Simulation summary

Formula	Symmetry	System	Theory	Remark	Result	experimental value
MgCd2ZnO4	P3m1	-	DFT (PBEsol)	-	G_Hill 24.87 GPa; E_VRH 69.46 GPa; elastic constant C11 140.0 GPa; elastic constant C12 87.54 GPa; elastic constant C13 94.54 GPa; elastic constant C33 189.7 GPa	-
trigonal IrNi3Si2	P-3m1, No. 164	-	DFT (PBE)	-	electronic density of states near the Fermi level (within about 0.2 eV) 0.410 states/eV per atom	-
orthorhombic SnSi3C4	Amm2, No. 38	-1.6% uniaxial strain along [100]	DFT (PBEsol)	-	cell volume per atom 12 Å^3/atom	-
cubic KBiO3	Pm-3m, No. 221	on the lattice of KNbO3	MACE-MPA-0 (machine-learned potential)	-	G_Hill 89.42 GPa; E_VRH 233.9 GPa; elastic constant C11 415.7 GPa; elastic constant C12 96.82 GPa; elastic constant C44 59.48 GPa; ν_VRH 0.308	-
tetragonal Hf2TiO6	I4/mmm, No. 139	-	DFT (PBE)	doubtful: it includes the strain energy of another functional's geometry	formation energy -3.3 eV/atom	-
orthorhombic PtSn4	Ccce, No. 68	-	DFT-LDA	-	cell volume per atom 23 Å^3/atom	volume 23.39 Å³/atom (diffraction)
trigonal TaWSSe3	P3m1, No. 156	-	PBE+D3(BJ)	-	electronic density of states near the Fermi level (within about 0.2 eV) 0.443 states/eV per atom	-
trigonal CdHgBe2S4	P3m1, No. 156	+0.75% uniaxial strain along [0001]	WC	-	calculated band gap 0.8 eV	-
monoclinic Li3AuB4C4	P2/m, No. 10	-	PET-MAD-S 1.6 (machine-learned potential)	-	lowest optical-branch frequency at the BZ center (negative for an imaginary mode) -90.10 cm-1	-
tetragonal SMoO6	P4/mmm, No. 123	-	MACE-MPA-0 (machine-learned potential)	-	G_Hill 124.3 GPa; E_VRH 304.9 GPa; elastic constant C11 363.4 GPa; elastic constant C12 172.8 GPa; elastic constant C13 26.02 GPa; elastic constant C33 493.6 GPa	-
Hf2ZrNbO8	Amm2	+0.5% biaxial strain in the (010) plane	DFT (PBEsol)	-	distance from Nb to its farthest first-shell neighbor 2.355 Å; εzz (z normal to the (010) plane) -0.401 %	-
trigonal GaIn2N3	P-3m1, No. 164	-	DFT (PBE)	-	crystal density 7.908 g/cm³; avg. NN distance rNN 2.263 Å; unit cell dimension a 3.229 Å; lattice constant c 7.937 Å; average distance from the Ga site to its 6 nearest neighbors 2.205 Å	-
tetragonal Ca2ScTaO6	I4/m, No. 87	-	DFT (PBE)	-	crystal density 5.292 g/cm³; avg. NN distance rNN 2.095 Å; unit cell dimension a 5.586 Å; lattice constant c 8.088 Å; average distance from the Sc site to its 6 nearest neighbors 2.090 Å	-
Cs2Ga2Br3F3	R3m	-	DFT-LDA	doubtful	hole effective mass (harmonic mean over directions) 0.808 m_e	-
rhombohedral InAlZnO4	R3m, No. 160	-	DFT (PBEsol)	doubtful: it includes the strain energy of another functional's geometry	formation energy -2.1 eV/atom	-
cubic Cs3Sb	Fm-3m, No. 225	-3% uniaxial strain along [110]	r2SCAN meta-GGA	-	average electron effective mass 0.25 m_e	-
Al7Ge2Si7	P3m1	-	r2SCAN meta-GGA	-	formation energy 0.3 eV/atom	-
rutile TiO2	P4_2/mnm, No. 136	+3.6% biaxial strain in the (001) plane, other dimensions held	r2SCAN meta-GGA	-	energy relative to the unstrained structure 33.92 meV per atom; direction-averaged in-plane stress σip (positive for tension) 13.89 GPa	-
rhombohedral TiHfCN	R3m, No. 160	+3.6% uniaxial strain along [1-100]	MACE-MPA-0 (machine-learned potential)	-	cell volume per atom 11 Å^3/atom	-
orthorhombic LaScO3	Pnma, No. 62	-	r²SCAN+rVV10	doubtful: it includes the strain energy of another functional's geometry	ΔE relative to I4/mcm -51.26 meV per atom	-
orthorhombic Ge2N2O	Cmc2_1, No. 36	-	PET-OMat-S (machine-learned potential)	-	cell volume per atom 14 Å^3/atom	volume 13.68 Å³/atom (diffraction)
θ-Ni2Si	P63/mmc	at 15 GPa	DFT-LDA	-	calculated band gap 0.0 eV	Ni2Si (Pnma) at ambient pressure: band gap 0 eV (metallic, no gap)
orthorhombic Li2CoCl4	Cmmm, No. 65	-4.5% biaxial strain in the (001) plane	r2SCAN meta-GGA	doubtful	average electron effective mass 5.42 m_e	-
tetragonal Fe13Co3	P4/mmm, No. 123	-	r2SCAN meta-GGA	-	electronic density of states near the Fermi level (within about 0.4 eV) 0.493 states/eV per atom; spin polarization near EF -46.41 %; largest local spin magnetic moment μ_spin 2.770 Bohr magnetons	-